Calculated properties

ScInPbI6 [P312]; DFT-PBEsol; volume: 41.7 Å3/atom
AgSbH6 [P4/mmm], P4/mmm ordering, 33% unlike pairs; DFT-PBEsol; volume: 13.1 Å3/atom
SnO2 [Fd-3m], under uniaxial strain of -3.6% in the [110] direction; DFT-PBEsol; volume: 14.7 Å3/atom [lab value: unstrained SnO2 (P42/mnm): volume 11.92 Å³/atom (diffraction)]
Co3Ga2 [P4/mmm]; optPBE-vdW; volume: 11.9 Å3/atom
Ca2BiI [P4/mmm], P2/m ordering, 67% unlike pairs; MACE-MPA-0 (machine-learned potential); volume: 34.8 Å3/atom
Cr3W2 [C2/m]; BEEF-vdW; volume: 13.6 Å3/atom
Ag7AuGa2Sb [Cm]; DFT-PBEsol; volume: 17.2 Å3/atom
Zr4W [I4/m]; r²SCAN+SOC; volume: 21.6 Å3/atom
InGa2 [I4/mmm], under uniaxial strain of +2% in the [100] direction; HSEsol (remark: doubtful: differences from other cells or methods may come from unequal k-meshes, smearings or other settings); volume: 20.2 Å3/atom
CsRbO2 [Aem2], C2 ordering, 50% unlike pairs; SevenNet-l3i5 (machine-learned potential); volume: 24.9 Å3/atom
ZrTiS4 [P2/m], -1.5% biaxial strain in the (100) plane; optB88-vdW; volume: 20.9 Å3/atom
Ti2TaNbNi2Al10 [I4/mmm]; SevenNet-l3i5 (machine-learned potential); volume: 15.5 Å3/atom